Calculated properties

compound; symmetry; system; functional; V/N [Å3/atom]; experiment
rock-salt MgS; Fm-3m; at 5 GPa; PBEsol; 16; MgS (Fm-3m) at ambient pressure: volume 17.61 Å³/atom (diffraction)
cristobalite-like BPO4; -; -; PET-OMat-S (machine-learned potential); 11; volume 10.38 Å³/atom (diffraction)
cubic LaI3; Fm-3m; -; LDA; 32; -
vacancy-ordered double perovskite Cs2WCl6; -; -; PET-MAD-S 1.6 (machine-learned potential); 30; volume 29.87 Å³/atom (293 K, diffraction)
B11 TiAg; -; -; EAM (force field); 18; TiAg (P4/mmm): volume 17.17 Å³/atom (diffraction)
A15 Ti3Hg; Pm-3n; -; PBE; 18; volume 17.44 Å³/atom (diffraction)
WC-type ZrTe; -; -; PET-OMat-S (machine-learned potential); 24; volume 23.63 Å³/atom (diffraction)
cubic Li3Au; Fm-3m; +3% uniaxial strain along [001]; PBEsol; 15; unstrained Li3Au (Fm-3m): volume 15.64 Å³/atom (diffraction)
Na3Li3Sb2; P-6m2; -; PET-OMAD-S (machine-learned potential); 24; -
B2 AuZn; Pm-3m; -; CHGNet 0.3.0 (machine-learned potential); 16; volume 16.23 Å³/atom (diffraction)
cubic BH3; Pm-3m; -; PBEsol; 5; BH3 (P21/c): volume 9.92 Å³/atom (diffraction)
orthorhombic W2IrCu; Pmm2; -; PBEsol; 14; -